First-principles data

formula  space group  system  lab value  method  remark  result
cubic ordered Al₀.₇₅Ga₀.₂₅N  Pm3̄m, No. 221  neutral N on the Al site (N_Al), relative to the pure elements, supercell of 32 atoms  -  PBE  doubtful: it includes the strain energy of another functional's geometry  defect formation enthalpy ΔHf 8.80 eV
ZrP2  Pnma  -  -  SevenNet-l3i5 (machine-learned potential)  -  enthalpy of formation -0.99 eV per atom
rhombohedral InAl₄P₃As₂(112̄0)  R3m, No. 160  slab thickness = 8.0 Å  -  PBE  -  calculated min. direct gap 1.550 eV
rhombohedral AuCuSn₂  R3, No. 146  neutral Cu-site vacancy (V_Cu) (site 3 of 3), relative to the pure elements, supercell of 24 atoms  -  revPBE  doubtful: it includes the strain energy of another functional's geometry  defect formation enthalpy ΔHf 0.09 eV
monoclinic ordered Mg₀.₂₅Zn₀.₇₅O(010)  Cm, No. 8  slab thickness = 8.2 Å  Mg0.25Zn0.75O (alloy, wurtzite, P63mc): band gap 3.8 eV (film, 300 K, optical absorption)  PBE  -  calculated band gap 1.68 eV
trigonal Si₁₂CN₁₅  P3, No. 143  -  -  PBEsol  -  maximum spin magnetic moment on a single atom 0.355 Bohr magnetons
GaAs  I-4m2  neutral As vacancy, under -3% of biaxial strain in the (001) plane, 32-atom cell  -  PBEsol  -  average outward breathing displacement of the defect's nearest neighbours -0.437 angstrom; max. displacement of host atoms 0.600 angstrom
rhombohedral SnCdTe₂  R3̄m, No. 166  neutral Te-site vacancy (V_Te), 28-atom host supercell  -  PBEsol  doubtful  DOS within ~0.4 eV of EF 0.281 states/eV per atom
rhombohedral Sr₂OS(112̄0)  R3̄m, No. 166  slab thickness = 3.9 Å  -  PBE  -  surface energy γ 0.58 J m⁻²
AlCu  -  (112̄0)-cut slab, thickness of about 8 Å, with substitution of the outermost Al by Co  -  PBEsol  -  calculated band gap 0.00 eV
Sn2PbGe3Se6  -  sheet  -  rSCAN  doubtful  E_vac − E_VBM 4.81 eV
LaIrGe3  I4mm  (100) surface, 8.9 Å film  -  PBE  -  surface energy γ 0.95 J m⁻²
tetragonal MgSn₃O₄  I4mm, No. 107  freestanding sheet, layer count 1  -  rev-vdW-DF2  -  cleavage energy Ecl 0.35 J m⁻²
trigonal SrGaAl₂As(112̄0)  P3m1, No. 156  slab thickness = 8.5 Å  -  PBEsol  -  CBM depth below vacuum 3.35 eV
monoclinic ordered TiSi₀.₅Ge₀.₅  C2/m, No. 12  -  -  PBEsol  doubtful: it includes the strain energy of another functional's geometry  enthalpy of formation -0.57 eV per atom
OsSbS  P21/c  (001) surface, 8.7 Å film  -  PBEsol  -  surface energy γ 1.41 J m⁻²